Simulation summary

We ran HSE06 on trigonal Ni$_4$Cu$_5$Ru$_3$ (space group P3m1, trigonal) and found that its density of electronic states g(E) within roughly 0.4 eV on either side of the Fermi level is 0.386 states/eV per atom, its spin polarization near E$_F$ is -44.99 % and its largest local spin magnetic moment μ$_{spin}$ is 1.664 μ_B.
When tetragonal Mo$_4$IrRhCu$_2$ (space group P4/mmm, tetragonal) is calculated with mBEEF, the V/N is 14 Å^3/atom.
We ran HSE06 on tetragonal RaCrS$_2$ (space group P4/nmm, tetragonal) (spins alternating (110) planes) and found that its net spin moment is 0.0 μB/atom.
We ran PBEsol on tetragonal Hf$_2$ZrNi$_4$Sb$_4$ (space group I$\bar{4}$2m, tetragonal) and found that its lowest zone-centre optic mode frequency (negative when imaginary) is 95.24 1/cm.
We ran LDA on CdZrSi2O7 (space group C2) (-4.5% uniaxial strain along [100], other dimensions held) and found that its hole conductivity effective mass (directional harmonic mean) is 2.005 m_0.
When manganese aluminum boride MAB phase (space group Cmmm, orthorhombic) (+2.4% biaxial strain in the (100) plane, other dimensions held) is calculated with HSE06 (remark: doubtful: the cells may be in different spin or electronic states, so their differences needn't come from the stated change), the density of electronic states g(E) within roughly 0.2 eV on either side of the Fermi level is 0.216 states/eV per atom, the spin polarization near E$_F$ is -50.15 %, the largest local spin magnetic moment μ$_{spin}$ is 2.875 μ_B, the E(ε) − E(0) is -164.2 meV atom⁻¹ and the mean in-plane stress (negative in compression) is -16.00 GPa. As measured, unstrained Mn2AlB2 (Cmmm) has an ordered moment of 0.71 μB (for Mn, at 1.6 K, by neutron diffraction).
When tetragonal In$_4$As$_3$Sb (space group P$\bar{4}$m2, tetragonal) is calculated with r2SCAN, the V/N is 30 Å^3/atom.
We ran r2SCAN on orthorhombic BaSrCuP$_2$ (space group Cmc2$_1$, orthorhombic) (+1% biaxial strain in the (001) plane) and found that its cell parameter a is 4.182 Å, its unit-cell parameter b is 17.81 Å, its c is 7.359 Å, its mass density is 4.246 g/cc, its average distance from each atom to its closest neighbor is 2.644 Å and its distance from strontium to the closest atom in its first coordination shell is 3.088 Å.
When Ba2CaAu (space group Pmmn) is calculated with r2SCAN, the formation energy per atom is -0.4 eV atom⁻¹.
We ran GLLB-SC on NaLiZnTe2 (space group P3m1) and found that its CBM effective mass is 0.14 m_0.
We ran rev-vdW-DF2 on C2ClNO (space group P-1) and found that its CBM effective mass is 3.49 m_0.
We ran rSCAN on Pd3Zn2In (space group P4/mmm) (-3.6% uniaxial strain along [100]) and found that its density of electronic states g(E) within roughly 0.2 eV on either side of the Fermi level is 0.287 states/eV per atom.
When rhombohedral Ni$_2$CuIn$_4$ (space group R$\bar{3}$m, rhombohedral) is calculated with PBEsol, the elastic modulus C$_{33}$ is 113.0 GPa, the elastic modulus C$_{44}$ is 36.37 GPa, the Poisson's ratio (Voigt–Reuss–Hill average) is 0.373, the aggregate compressional wave velocity V$_P$ is 3.877 km s⁻¹, the polycrystalline shear wave velocity is 1.745 km s⁻¹ and the θ$_D$^el is 221.9 K.
When hexagonal Li$_2$Ba$_2$PBi (space group P$\bar{6}$m2, hexagonal) is calculated with PET-OMat-S (machine-learned potential), the elastic modulus C$_{44}$ is 24.55 GPa, the Poisson's ratio (Voigt–Reuss–Hill average) is 0.210, the aggregate compressional wave velocity V$_P$ is 3.522 km s⁻¹, the polycrystalline shear wave velocity is 2.135 km s⁻¹ and the θ$_D$^el is 226.4 K.
When MnRu2PtNi4 (space group P4/mmm) is calculated with LDA, the bulk modulus B is 274 GPa.
When orthorhombic MgPb$_2$ZnTe$_4$ (space group Pmm2, orthorhombic) is calculated with vdW-DF3-opt2, the V/N is 38 Å^3/atom.